{"compound": "triclinic Cu2Mg2Sc", "space_group": "P-1, no. 2", "method": "HSE06 hybrid DFT", "atomic volume [Å³ per atom]": 18.8}
{"compound": "monoclinic Cu3AlNi", "space_group": "Cm, no. 8", "method": "PET-OMat-S (machine-learned potential)", "atomic volume [Å³ per atom]": 12.2}
{"compound": "Te2As2Se", "space_group": "R-3m", "method": "rVV10", "atomic volume [Å³ per atom]": 27.8}
{"compound": "MgPb2Se3", "space_group": "P-3m1", "method": "HSE06 hybrid DFT", "atomic volume [Å³ per atom]": 26.4}
{"compound": "Hf3Rh4In", "space_group": "C2/m", "method": "DFT (PBEsol)", "atomic volume [Å³ per atom]": 16.8}
{"compound": "monoclinic Ni3Si4", "space_group": "C2/m, no. 12", "method": "DFT (PBEsol)", "atomic volume [Å³ per atom]": 12.4}
{"compound": "Ni2AuSn2Sb2", "space_group": "R-3m", "method": "DFT-LDA", "atomic volume [Å³ per atom]": 19.6}
{"compound": "rhombohedral Al3RaBa2Si3H3", "space_group": "R3, no. 146", "method": "HSE06 hybrid DFT", "atomic volume [Å³ per atom]": 21.4}
{"compound": "tetragonal Ta2HfSi2", "space_group": "P4/mbm, no. 127", "method": "mBEEF", "atomic volume [Å³ per atom]": 15.8}
{"compound": "orthorhombic Sn2GeSi", "space_group": "Ama2, no. 40", "method": "r2SCAN meta-GGA", "atomic volume [Å³ per atom]": 28.0}
{"compound": "orthorhombic CuZrGe", "space_group": "Pnma, no. 62", "method": "r2SCAN meta-GGA", "atomic volume [Å³ per atom]": 16.1}
{"compound": "Ta2S", "space_group": "P4/nmm", "experimental value": "Ta2S (Pbcm): volume 17.35 Å³/atom (diffraction)", "method": "r²SCAN+D3(BJ)", "atomic volume [Å³ per atom]": 16.7}
{"compound": "PdNi6", "space_group": "R-3m", "method": "MEAM (force field)", "atomic volume [Å³ per atom]": 11.6}
{"compound": "tetragonal Ge2Si", "space_group": "I4_1/amd, no. 141", "method": "PET-MAD-S 1.6 (machine-learned potential)", "atomic volume [Å³ per atom]": 21.8}
{"compound": "tetragonal Bi2In4Ba", "space_group": "P4_2/mnm, no. 136", "method": "PET-MAD-S 1.6 (machine-learned potential)", "atomic volume [Å³ per atom]": 32.1}
{"compound": "orthorhombic Ni3CuV4", "space_group": "Fmm2, no. 42", "method": "DFT (PBEsol)", "atomic volume [Å³ per atom]": 11.6}
{"compound": "Y4SeS3", "space_group": "Cmmm", "method": "PET-MAD-S 1.6 (machine-learned potential)", "atomic volume [Å³ per atom]": 21.8}
{"compound": "tetragonal YSrSe2F", "space_group": "P4/nmm, no. 129", "method": "HSE06 hybrid DFT", "atomic volume [Å³ per atom]": 24.3}
{"compound": "tetragonal Bi2AlIn", "space_group": "I-42d, no. 122", "method": "PET-OMAD-S (machine-learned potential)", "atomic volume [Å³ per atom]": 34.8}
{"compound": "V5Mo", "space_group": "Cmmm", "method": "HISS", "remark": "doubtful: it relaxed to a cell whose proportions differ from the given one's by over 8%", "atomic volume [Å³ per atom]": 13.4}
{"compound": "rhombohedral NiLaO3", "space_group": "R-3c, no. 167", "experimental value": "volume 11.25 Å³/atom (diffraction)", "method": "PET-OMat-S (machine-learned potential)", "atomic volume [Å³ per atom]": 11.7}
{"compound": "monoclinic InSbTe3", "space_group": "P2/m, no. 10", "method": "r²SCAN+D3(BJ)", "atomic volume [Å³ per atom]": 31.9}
{"compound": "BaCuO2", "space_group": "P3121", "method": "r2SCAN meta-GGA", "atomic volume [Å³ per atom]": 16.2}
{"compound": "monoclinic Sn2Pt3Pd5Zr8Ge2Si4", "space_group": "Cm, no. 8", "method": "DFT (PBEsol)", "atomic volume [Å³ per atom]": 19.2}